Calculated properties

HSE06 gives ZrTi3 [Cmcm] (remark: doubtful: it includes the strain energy of another functional's geometry) a formation energy of 0.07 eV/atom.

When unstrained NiFe (alloy, Fm-3m) is measured, the ordered moment is 2.6 μB (for Fe, neutron diffuse scattering). MS1 predicts that L10 NiFe (+1.2% shear strain between [001] and [100]) has a density of states within about 0.2 eV of the Fermi level of 0.602 states/eV per atom, a mean Fermi velocity of 5.106 10⁵ m/s, a spin polarisation near the Fermi level of -48.59 %, a largest spin moment on one atom of 2.794 μB, an energy relative to the unstrained cell of 0.512 meV/atom and a shear stress of 1.245 GPa.

PBEsol gives In4GaAsSb4 [Imm2] (at 4.5 GPa) (remark: without LO-TO splitting) a highest zone-center phonon of 226 cm-1.

MACE-MPA-0 (machine-learned potential) gives GaAlB2P4 [Pm] (-2.4% biaxial strain in the (100) plane) (remark: without LO-TO splitting) a highest zone-center phonon of 555 cm-1.

M11 gives Mg1 Pb2 S1 Se2 [Imm2] (+1.5% uniaxial strain along [100]) a theoretical band gap of 5.41 eV.

PBEsol gives C3 Mg2 [C2/m] (-1.5% biaxial strain in the (100) plane) a theoretical smallest direct gap of 2.602 eV.

HSE06 predicts that Ca1 I6 Rb1 Sb1 [P312] (+1.5% biaxial strain in the (0001) plane, other dimensions held) has a mean distance to the nearest neighbour of 3.138 Å, a shortest distance from Rb to its first shell of neighbours of 3.797 Å and a longest distance from Rb to its first shell of neighbours of 3.797 Å.

PBEsol gives Al1 B2 Ga2 P5 [Imm2] a longitudinal speed of sound in a polycrystal of 7.635 km/s, a transverse speed of sound in a polycrystal of 4.564 km/s and an elastic Debye temperature of 592.8 K.